Calculated properties

* CaZnCN in P4/nmm: HISS density of states within about 0.2 eV of the Fermi energy 0.182 states/eV per atom
* ordered Ge$_{0.4}$Si$_{0.6}$ in P6$_3$/mmc: rMS-RPBEl density of states within about 0.2 eV of the Fermi energy 0.349 states/eV per atom
* Cu2SnGaP4 in I-4: hybrid DFT (HSE06) density of states within about 0.2 eV of the Fermi energy 0.385 states/eV per atom
* Zr3ZnN in Pm-3m, on the lattice of Ti3ZnN: DFT (r2SCAN) density of states within about 0.2 eV of the Fermi energy 0.383 states/eV per atom, free-carrier plasma energy averaged over all directions 4.268 eV, orientationally averaged ρλ figure of merit 14.58 10⁻¹⁶ Ω m²
* LaPdZnGe$_2$ (lanthanum palladium zinc germanide) in I-4m2, (110) biaxial strain, ε = +2%: BEEF-vdW density of states within about 0.2 eV of the Fermi energy 0.282 states/eV per atom, energy relative to the unstrained structure 6.727 meV atom⁻¹, average in-plane stress (σ$_{xx}$ + σ$_{yy}$)/2 (tensile > 0) 2.649 GPa
* intermetallic LuY$_4$ in I4/m: rev-vdW-DF2 density of states within about 0.2 eV of the Fermi energy 1.471 states/eV per atom
* intermetallic Ta$_5$Ru in Cmmm: DFT (LDA) density of states within about 0.2 eV of the Fermi energy 0.804 states/eV per atom
* intermetallic MgSrCu$_2$ in P6$_3$/mmc: SG4 density of states within about 0.2 eV of the Fermi energy 0.466 states/eV per atom
* WOF3 in Cmcm, +2.4% biaxial strain in the (100) plane: hybrid DFT (HSE06) density of states within about 0.2 eV of the Fermi energy 0.428 states/eV per atom
* ZrTaSeTe3 in P3m1, +0.5% biaxial strain in the (0001) plane: vdW-DF3-opt2 density of states within about 0.2 eV of the Fermi energy 0.531 states/eV per atom, energy relative to the unstrained structure 0.312 meV atom⁻¹, average in-plane stress (σ$_{xx}$ + σ$_{yy}$)/2 (tensile > 0) 0.492 GPa
* ordered HfGa$_{0.5}$Al$_{1.5}$ in R-3m: TM density of states within about 0.2 eV of the Fermi energy 0.339 states/eV per atom
* Se1 Te2 Zn3 in Immm: DFT (PBEsol) density of states within about 0.2 eV of the Fermi energy 0.391 states/eV per atom, modulus of rigidity (Hill average) 30.66 GPa, VRH Young's modulus 79.91 GPa, Poisson's ratio from the Hill-averaged bulk and shear moduli 0.303, longitudinal sound speed in the polycrystalline material 3.963 km/s, transverse elastic wave velocity in the polycrystal 2.106 km/s
* intermetallic Ta$_3$Cd in Cmmm: hybrid DFT (HSE06) density of states within about 0.2 eV of the Fermi energy 0.706 states/eV per atom, average v$_F$ 5.082 10⁵ m/s
* Zr$_6$PtSi$_2$ (zirconium platinum silicide) in P-62m: rev-vdW-DF2 density of states within about 0.2 eV of the Fermi energy 1.021 states/eV per atom
* intermetallic RhAgCu$_4$ in P4/mmm: BEEF-vdW density of states within about 0.2 eV of the Fermi energy 0.721 states/eV per atom
* intermetallic ScTiRuFe in F-43m: DFT (LDA) density of states within about 0.2 eV of the Fermi energy 0.982 states/eV per atom, average v$_F$ 3.441 10⁵ m/s, max. atomic spin moment m$_s$ 0.001 Bohr magnetons
* intermetallic PtSn$_2$ in I4/mcm: r2SCAN+rVV10 density of states within about 0.2 eV of the Fermi energy 0.454 states/eV per atom
* ordered Ba$_{0.5}$Ca$_{0.5}$ in Pm-3m: SCAN density of states within about 0.2 eV of the Fermi energy 1.676 states/eV per atom, average v$_F$ 2.439 10⁵ m/s
* monoclinic WP$_2$: DFT (LDA) density of states within about 0.2 eV of the Fermi energy 0.289 states/eV per atom
* Sr2IrPtIn4 in Amm2, on the lattice of Sr2CoIrIn4: DFT (PBEsol) density of states within about 0.2 eV of the Fermi energy 0.484 states/eV per atom
* intermetallic MgAuIn in F-43m, with the lattice vectors of MgPtIn: hybrid DFT (HSE06) density of states within about 0.2 eV of the Fermi energy 0.310 states/eV per atom, average v$_F$ 13.50 10⁵ m/s
* intermetallic Ti$_4$TaCo$_5$ in P4/mmm: DFT (PBEsol) density of states within about 0.2 eV of the Fermi energy 0.997 states/eV per atom, spin polarization around the Fermi energy 15.68 %, max. atomic spin moment m$_s$ 0.809 Bohr magnetons
* intermetallic W$_3$Ru in Immm: hybrid DFT (HSE06) density of states within about 0.2 eV of the Fermi energy 0.595 states/eV per atom, average v$_F$ 5.421 10⁵ m/s
* Co2 Fe1 Ge4 Mn1 Sc2 in C222: DFT (PBEsol) (remark: not the ground state) density of states within about 0.2 eV of the Fermi energy 0.680 states/eV per atom, spin polarization around the Fermi energy -16.85 %, max. atomic spin moment m$_s$ 2.215 Bohr magnetons
* LaMn2Si2 in I4/mmm: hybrid DFT (HSE06) density of states within about 0.2 eV of the Fermi energy 0.254 states/eV per atom, spin polarization around the Fermi energy -35.21 %, max. atomic spin moment m$_s$ 4.221 Bohr magnetons [experimental value: ordered moment = 2.74 μB (for Mn, 4.2 K, neutron powder diffraction)]
* Rh2PtGa in P4/mmm: DFT (r2SCAN) density of states within about 0.2 eV of the Fermi energy 0.737 states/eV per atom, average v$_F$ 4.373 10⁵ m/s, free-carrier plasma energy averaged over all directions 5.719 eV, basal-plane Drude plasma energy ħω_p 5.476 eV, Drude ħω_p (c-axis component) 6.175 eV, orientationally averaged ρλ figure of merit 8.055 10⁻¹⁶ Ω m²
* intermetallic Mo$_2$Ru$_3$Ag$_3$ in Amm2: r2SCAN+SOC density of states within about 0.2 eV of the Fermi energy 0.644 states/eV per atom
* Y2Cu3Al in Cm: DFT (PBEsol) density of states within about 0.2 eV of the Fermi energy 0.647 states/eV per atom, modulus of rigidity (Hill average) 27.79 GPa, VRH Young's modulus 75.58 GPa, free-carrier plasma energy averaged over all directions 3.480 eV, orientationally averaged ρλ figure of merit 15.93 10⁻¹⁶ Ω m², Poisson's ratio from the Hill-averaged bulk and shear moduli 0.360
* half-Heusler MnCoTe, uniaxial strain ∥ [111]: -1.5%: rMS-RPBEl density of states within about 0.2 eV of the Fermi energy 0.416 states/eV per atom, average v$_F$ 4.698 10⁵ m/s, spin polarization around the Fermi energy 99.41 %, max. atomic spin moment m$_s$ 3.718 Bohr magnetons, energy relative to the unstrained structure 1.856 meV atom⁻¹, uniaxial stress (+ tensile, − compressive) -2.190 GPa
* Nb$_2$PdSi$_2$ (niobium palladium silicide) in Immm: DFT (PBEsol) density of states within about 0.2 eV of the Fermi energy 0.337 states/eV per atom
* intermetallic Mn$_2$FeGa in F-43m, (001) biaxial strain, ε = -2%: DFT (PBEsol) (remark: doubtful) density of states within about 0.2 eV of the Fermi energy 0.950 states/eV per atom, average v$_F$ 1.345 10⁵ m/s, spin polarization around the Fermi energy 87.36 %, max. atomic spin moment m$_s$ 2.498 Bohr magnetons, energy relative to the unstrained structure 4.129 meV atom⁻¹, average in-plane stress (σ$_{xx}$ + σ$_{yy}$)/2 (tensile > 0) -3.055 GPa
* LuRh$_2$PtB (lutetium rhodium platinum boride) in P4/mmm: DFT (PBEsol) density of states within about 0.2 eV of the Fermi energy 0.055 states/eV per atom, modulus of rigidity (Hill average) 90.65 GPa, VRH Young's modulus 237.9 GPa, elastic stiffness coefficient c$_{11}$ 363.7 GPa, elastic stiffness coefficient c$_{12}$ 139.8 GPa, elastic stiffness coefficient c$_{13}$ 122.0 GPa